Benchmark for LiTi2(PO4)3 (R-3c)

Volume
- calculated, DFT (r2SCAN): 12.17 Å³/atom
- calculated, r²SCAN+rVV10: 12.05 Å³/atom
- expt.: 12.11 Å³/atom (diffraction)